DFT results

1. Hf3NbO8 [Pmm2]: PBEsol atomic volume 11 A^3/atom
2. 3R-NbS2: r2SCAN+rVV10 atomic volume 20 A^3/atom
3. SrZnSeTe [R3m]: MACE-MPA-0 (machine-learned potential) atomic volume 28 A^3/atom
4. Hg2Zn2SeSTe2 [P3m1], -3% uniaxial strain along [0001]: PBEsol atomic volume 27 A^3/atom
5. WZ AsGa, biaxially strained by -2.4% in the (0001) plane: r2SCAN atomic volume 22 A^3/atom [measured: unstrained AsGa (F-43m): volume = 22.59 Å³/atom (diffraction)]
6. B7Hf6Ta [C2/m, #12]: PBE atomic volume 14 A^3/atom
7. Ni5CrO8 [R-3m]: PBE+U atomic volume 10 A^3/atom
8. CoNiGeSi [Pmn21], -1.2% biaxial strain in the (001) plane: LDA atomic volume 12 A^3/atom
9. InAlAsP [Pmm2], +2% uniaxial strain along [100]: PBE atomic volume 25 A^3/atom
10. CdHgSe2 [C2, #5]: PET-MAD-S 1.6 (machine-learned potential) atomic volume 26 A^3/atom
11. GaAlAsSb [R3m]: LDA atomic volume 25 A^3/atom
12. O4SiTi [F-43m, #216]: SevenNet-0+D3(BJ) (machine-learned potential) atomic volume 21 A^3/atom
13. Ga3In2P5 [R3m, #160], at 4 gigapascals: PBEsol atomic volume 21 A^3/atom
14. alpha-Ge3N4, biaxially strained by +1.5% in the (0001) plane: LDA atomic volume 13 A^3/atom
15. CaFe2Te4 [Imma]: MACE-MPA-0 (machine-learned potential) (remark: doubtful: it relaxed to a cell whose proportions differ from the given one's by over 8%) atomic volume 28 A^3/atom
16. L12 Pt3Ga [Pm-3m]: PBEsol atomic volume 15 A^3/atom [measured: Pt3Ga (P4/mbm): volume = 14.76 Å³/atom (diffraction)]
17. beta-N4Sn3 [P6_3/m, #176]: PBEsol atomic volume 17 A^3/atom
18. Na5LiSe3 [P-62m], at 2 GPa: PET-MAD-S 1.6 (machine-learned potential) atomic volume 24 A^3/atom
19. CoMo4Ru [R-3m, #166], at 6 gigapascals: PBEsol atomic volume 15 A^3/atom
20. Cd3In [Immm]: PBEsol atomic volume 23 A^3/atom
21. ScSi2NbO8 [I-4m2]: MACE-MPA-0+D3(BJ) (machine-learned potential) atomic volume 11 A^3/atom
22. Sr2ZrSnO6 [Amm2], at 2 GPa: PBEsol atomic volume 14 A^3/atom
23. GaIn5N6 [P3m1, #156], uniaxial strain ε = +2.4% along [0001]: GFN1-xTB (tight binding) atomic volume 17 A^3/atom
24. rutile HfO2, biaxially strained by +0.8% in the (001) plane: LDA atomic volume 12 A^3/atom [measured: unstrained HfO2 (P21/c): volume = 11.53 Å³/atom (diffraction)]